DFT results

r²SCAN gives the Pd$_{2}$P$_{2}$O$_{7}$ (111) surface (C2/c, #15) (remark: may be polar) an E$_{surf}$ of 0.8 J m-2.
r2SCAN+U gives the Ta$_{4}$Cu$_{2}$O$_{11}$ (100) surface (C222$_{1}$, #20) an E$_{surf}$ of 1.0 J m-2.
GGA-PBEsol predicts that NaPtIr2O6 (Cmmm) has a total magnetic moment per atom of 0.0 μB/atom.
r²SCAN predicts that monoclinic ScOF has an E$_{f}$ of -4.1 eV per atom.
r²SCAN gives the In$_{2}$PtMo$_{3}$Nb$_{6}$ (001) surface (P4$_{2}$/mmc, #131) a work function φ of 4.1 eV.
r2SCAN+rVV10 predicts that Ru$_{3}$TaC (Pm$\bar{3}$m, #221) has a total magnetic moment per atom of 0.0 μB/atom.
GGA-PBEsol predicts that Zr$_{2}$BS MAX phase has a cell volume per atom of 16 A^3/atom.
r2SCAN+rVV10 gives Ag$_{3}$PtMg$_{3}$Li (R$\bar{3}$m, #166) a total magnetic moment per atom of 0.0 μB/atom.
r2SCAN+rVV10 predicts that gamma′-GaSe (R$\bar{3}$m, #166) has a compression modulus of 32 GPa. In the lab, GaSe (P-6m2) shows a bulk modulus of 35.5 GPa (synchrotron X-ray diffraction in a diamond anvil cell).
r²SCAN predicts that RuRe$_{2}$B$_{6}$ (Cmcm, #63) has a TD-DFT reflectivity R at λ = 58.4 nm of 45.2 %, a TD-DFT reflectivity R at λ = 30.4 nm of 1.1 %, a TD-DFT optical penetration depth δ$_{p}$ at λ = 58.4 nm of 5.4 nm and a TD-DFT optical penetration depth δ$_{p}$ at λ = 30.4 nm of 34.0 nm.
r2SCAN+rVV10 gives Po3Se4 (P2/c) a cell volume per atom of 30 A^3/atom.
r²SCAN gives Cr3MnB8 (Pm) a compression modulus of 265 GPa.
AMSET without the carriers' screening of phonons (r2SCAN's bands fitted to HSE06's, with spin-orbit coupling) gives MgAl2SnSb4 (I-4) (temperature: 600, bands: hse06, carriers: electrons, doping: 19) a relative contribution of polar optical phonons to electron scattering in the pure crystal at 600 K of 88 %, a Fröhlich scattering rate for electrons in the pristine material at 600 K of 15.6 per ps, an electrical conductivity at an electron concentration of 10¹⁹ cm⁻³ and 600 K (AMSET) of 456 S/cm and a S (AMSET, n$_{e}$ = 10¹⁹ cm⁻³, T = 600 K) of -250 μV K⁻¹.
r2SCAN's bands fitted to HSE06's (with spin-orbit coupling) gives TiHgCu$_{2}$Se$_{4}$ (I$\bar{4}$2m, #121) (temperature: 600, bands: hse06, carriers: holes, doping: 19) a band gap used in the calculation (HSE06 with spin-orbit coupling) of 1.00 eV.
r²SCAN predicts that Ga$_{2}$InNi$_{3}$ (P$\bar{6}$m2, #187) has a phonon-limited electrical resistivity at 300 K in the lowest-resistivity direction of 3.04 μΩ·cm.
HSE predicts that ScTiB$_{2}$O$_{6}$ (P2$_{1}$/c, #14) (remark: the magnetic order is undecided) has a largest atomic magnetic moment of 0.74 μB, a volume magnetization μ$_{0M}$ of 0.12 T and an energy of the lowest non-ferromagnetic order relative to the ferromagnetic state of 0.0 meV per magnetic atom.